Calculated properties

GeSi<sub>2</sub>N<sub>4</sub> (space group Pm), -1.5% biaxial strain in the (010) plane
functional: PBE
harmonic average of the effective mass of holes over crystal directions: 1.138 m_e
half-trace of the in-plane stress tensor (compression negative): -7.437 GPa

HfS<sub>2</sub>O<sub>6</sub> (space group Pa-3)
functional: LDA
effective mass of electrons: 1.09 m_e

Co<sub>2</sub>Ni<sub>2</sub>Cu<sub>4</sub>Al<sub>7</sub> intermetallic (space group P3m1), -3.6% biaxial strain in the (0001) plane
functional: MACE-MPA-0 (machine-learned potential)
atomic volume: 13.4 Å³/atom

SnCO<sub>4</sub> (space group I-4)
functional: r2SCAN
calculated E<sub>g</sub>^dir: 3.760 eV

ordered InTe<sub>0.5</sub>Se<sub>0.5</sub> (space group Cm)
functional: PBE+D3
remark: doubtful: it includes the strain energy of another functional's geometry
energy relative to the Cm ordering with 48% unlike pairs: 5.458 meV atom⁻¹

PbCdS<sub>2</sub>O<sub>6</sub> (space group Pm)
functional: PBEsol
atomic volume: 13.5 Å³/atom

lead hafnium titanium oxide Pb<sub>3</sub>HfTi<sub>2</sub>O<sub>9</sub> (space group P4/mmm)
functional: WC
remark: doubtful: it includes the strain energy of another functional's geometry
ΔH<sub>f</sub>: -2.43 eV per atom

SrLa2P2Cl2 (space group Cc)
functional: HSE06@PBE
calculated energy gap: 1.89 eV

Ga3AlN4 (space group Pm), +2% biaxial strain in the (001) plane
functional: PBE
calculated E<sub>g</sub>^dir: 2.192 eV
expt.: Ga3AlN4 (alloy, P63mc): band gap 3.95 eV (film, 106 nm, 300 K, spectroscopic ellipsometry)

Cu3N (space group Pm-3m), -1.2% uniaxial strain along [001]
functional: AM05
min. optical phonon freq. at Γ (imag. as negative): 70.52 cm-1

RhPtAl<sub>2</sub> intermetallic (space group C2/m)
functional: PBE
calculated energy gap: 0.00 eV

WMoN2 (space group P63/mmc), +0.75% biaxial strain in the (0001) plane
functional: PBE
calculated energy gap: 0.00 eV

molybdenum tantalum sulfide MoTaS<sub>4</sub> (space group P-6m2)
functional: PET-OMat-S (machine-learned potential)
remark: doubtful: it includes the strain energy of another functional's geometry
ΔH<sub>f</sub>: -0.94 eV per atom

Zr<sub>3</sub>Si<sub>3</sub>N<sub>8</sub> (space group R3)
functional: PBE
min. optical phonon freq. at Γ (imag. as negative): 100.6 cm-1
ε<sub>∞</sub> (isotropic average): 7.073
orientationally averaged refractive index in the long-wavelength limit: 2.659
birefringence Δn (n<sub>e</sub> − n<sub>o</sub>): -0.073

ordered Ga<sub>0.75</sub>Al<sub>0.25</sub>Sb<sub>0.5</sub>As<sub>0.5</sub> (space group Pmm2), +3% biaxial strain in the (100) plane
functional: r2SCAN
first-shell Al bond distance (max.): 2.689 Å
ε<sub>zz</sub> (z normal to the (100) plane): -1.385 %

Fe<sub>5</sub>Co<sub>4</sub>Pd intermetallic (space group P4/mmm)
functional: PBEsol
lattice parameter a: 2.753 Å
cell length c: 15.08 Å
crystal density: 9.030 g/cm³
mean distance to the closest neighbouring atom: 2.439 Å
shortest Pd–neighbor distance in the first coordination shell: 2.646 Å
first-shell Pd bond distance (max.): 2.753 Å

barium aluminum titanium oxide BaAl<sub>2</sub>TiO<sub>6</sub> (space group R32)
functional: PBEsol
harmonic average of the effective mass of holes over crystal directions: 0.963 m_e

cadmium tin oxide CdSnO<sub>3</sub> (space group C2/m)
functional: PBE
atomic volume: 14.9 Å³/atom

Mn<sub>2</sub>PCl (space group Cm), +2.4% biaxial strain in the (001) plane
functional: PBEsol
lattice parameter a: 5.227 Å
lattice parameter b: 3.028 Å
cell length c: 7.599 Å
crystal density: 4.868 g/cm³
mean distance to the closest neighbouring atom: 2.248 Å
shortest P–neighbor distance in the first coordination shell: 2.204 Å

PbSiGe2 (space group P-4m2), +1.2% uniaxial strain along [100]
functional: LDA
remark: doubtful
average DOS within approximately ±0.2 eV of the Fermi level: 0.045 states/eV per atom

Sc<sub>2</sub>PtPdBi<sub>2</sub> intermetallic (space group R3m)
functional: HSE06
calculated energy gap: 0.20 eV

Zn3SiSe (space group P3m1)
functional: HSE06
calculated energy gap: 0.00 eV

ordered In<sub>0.5</sub>Ga<sub>0.5</sub>AsN<sub>2</sub> (space group P3m1)
functional: PET-OMAD-S (machine-learned potential)
ΔH<sub>f</sub>: 0.36 eV per atom

MgHgCd3S5 (space group R3m)
functional: PBEsol
crystal density: 4.894 g/cm³
mean distance to the closest neighbouring atom: 2.505 Å
lattice parameter a: 4.113 Å
cell length c: 50.20 Å
avg. NN distance at the Cd site (4 neighbors): 2.525 Å